Calculated properties

UGa3 (Pm-3m, no. 221) by r2SCAN => calculated electronic band gap 0.00 eV [expt.: band gap 0 eV (a metal, no gap)]
Ag2HfTeO6 (Fm-3m) by GW (G0W0 from HSE06) => calculated electronic band gap 3.63 eV
Cd6ZnS2Se5 (R3m), -2.4% biaxial strain in the (0001) plane by HSE06 => calculated electronic band gap 1.54 eV
HfTi3O8 (Cm, no. 8), +2% biaxial strain in the (100) plane by mBJ => calculated electronic band gap 3.20 eV
AgHg2InSe2S2 (Fmm2, no. 42) by MS1 (remark: doubtful: the gap is so narrow that the bands may be crossed or inverted) => calculated electronic band gap 0.07 eV
spinel zinc gallate, +0.5% biaxial strain in the (001) plane by HSE06 => calculated electronic band gap 4.30 eV
TlSeO2F (P2_1/m, no. 11) by PBEsol => calculated electronic band gap 2.48 eV
PdS6Br2 (P-1, no. 2), +1% uniaxial strain along [001] by PBEsol => calculated electronic band gap 0.92 eV
Ti5Pb (Cmmm, no. 65) by LDA => calculated electronic band gap 0.00 eV
CaWMnP2 (I-4m2, no. 119), -1% uniaxial strain along [100] by PBEsol+DMFT => calculated electronic band gap 0.00 eV
SbGaS2Se (Cmc2_1, no. 36) by HSE06+D3(BJ) => calculated electronic band gap 2.15 eV
RuCuC5N6O (I4mm, no. 107) by PBEsol (remark: doubtful: two programs disagree under PBEsol) => calculated electronic band gap 0.93 eV
PbSn2ZnTe4 (Pmm2, no. 25), at 0.5 GPa by HSE06 => calculated electronic band gap 0.00 eV
Mo3Ru2Cu3 (R32, no. 155) by LDA => calculated electronic band gap 0.00 eV
CsRbH2 (P4/mmm, no. 123), -2.4% biaxial strain in the (110) plane by HSE06@PBE => calculated electronic band gap 3.62 eV
Al2Ti2O7 (C2/c, no. 15) by DD-RSH-CAM => calculated electronic band gap 7.05 eV
BeZn5Se2Te4 (P3m1) by evGW0@r2SCAN => calculated electronic band gap 2.13 eV
La2Au3Al4Ge (P-4m2, no. 115), -3% uniaxial strain along [100], other dimensions held by HSE12+SOC => calculated electronic band gap 0.00 eV
NbB4 (Immm, no. 71) by optB88-vdW => calculated electronic band gap 0.00 eV
carbon dioxide (Pnma, no. 62) by PBEsol+D3(BJ) => calculated electronic band gap 6.49 eV
Zr2Te (Cmcm, no. 63), +3% biaxial strain in the (010) plane by r2SCAN+SOC => calculated electronic band gap 0.00 eV
SAsF3 (Pnma, no. 62) by r2SCAN+D3(BJ) => calculated electronic band gap 2.95 eV
CH7P7O4 (Pc, no. 7) by LDA => calculated electronic band gap 1.15 eV
Pd3TaTeSe7 (Pm, no. 6), on the lattice of Pt3TaTeSe7 by r2SCAN+D3(BJ) => calculated electronic band gap 0.00 eV